DFT results

| compound | symmetry | case | theory | remark | result | measured |
|---|---|---|---|---|---|---|
| K2NiF4-type Sr₂VO₄ | - | +1% biaxial strain in the (001) plane | PET-OMat-S (machine-learned potential) | - | lowest optical phonon at the zone centre (negative if imaginary) 115.7 cm⁻¹ | - |
| trigonal Li₃PO₄ (lithium orthophosphate) | P3̄m1 | - | rVV10 | - | volume 10 Å³/atom | Li3PO4 (Pnma): volume 9.89 Å³/atom (diffraction) |
| V4Rh | C2/m | - | PBEsol | - | energy of formation -0.2 eV/atom | - |
| Nb2PtSi2 | Immm | - | HISS | - | volume 15 Å³/atom | - |
| cubic Co₂ZnSn | Fm3̄m | +1.6% biaxial strain in the (110) plane | rMGGAC | doubtful: the run may have ended in a false, metastable or unconverged electronic or spin state | net moment 0.3 μB/atom | - |
| monoclinic TiAlTa₂C₄ | P2/m | - | PET-MAD-S 1.6 (machine-learned potential) | - | volume 11 Å³/atom | - |
| Ca2AgSi | Fm-3m | - | PET-OMAD-S (machine-learned potential) | - | shear modulus (Hill average) 19.96 GPa; Young's modulus (Hill average) 52.47 GPa; elastic constant C11 56.03 GPa; elastic constant C12 42.68 GPa; elastic constant C44 39.86 GPa; Poisson's ratio (Hill average) 0.314 | - |
| Y2ScInN4 | P4/mmm | -1.5% biaxial strain in the (001) plane, other dimensions held | PBEsol | doubtful: the gap is so narrow that the bands may be crossed or inverted | calculated smallest direct gap 0.070 eV | - |
| hexagonal BaNiIn | P6̄m2 | - | r2SCAN | - | density of states within about 0.2 eV of the Fermi level 0.885 states/eV per atom; mean Fermi velocity 3.878 10⁵ m/s; Drude plasma energy (mean over directions) 4.047 eV; Drude plasma energy (in the basal plane) 4.439 eV; Drude plasma energy (along c) 3.119 eV; resistivity times mean free path, ρλ (mean over directions) 16.24 10⁻¹⁶ Ω m² | - |
| TaNbAu8 | Cmmm | - | HSE06 | - | calculated band gap 0.0 eV | - |
| EuMg2Au | Cmcm | - | HSE06 | - | net moment 1.8 μB/atom | - |
| TiNbMo4 | P-3m1 | - | HISS | without LO-TO splitting | top optical phonon 324 cm-1 | - |
| B20 PtAl | P213 | +2.25% shear strain between [110] and [001] | PBEsol | without LO-TO splitting | top optical phonon 349 cm-1 | - |
| monoclinic TlGaO₂Cl₂ | C2/c | - | rVV10 | - | mean electron mass 0.23 m_e | - |
| tetragonal NiAgBi₄ | P4/mmm | - | AM05 | - | density of states within about 0.2 eV of the Fermi level 0.397 states/eV per atom | - |
| Mg2Pt | I4/mcm | - | r2SCAN | doubtful | density of states within about 0.2 eV of the Fermi level 0.209 states/eV per atom | - |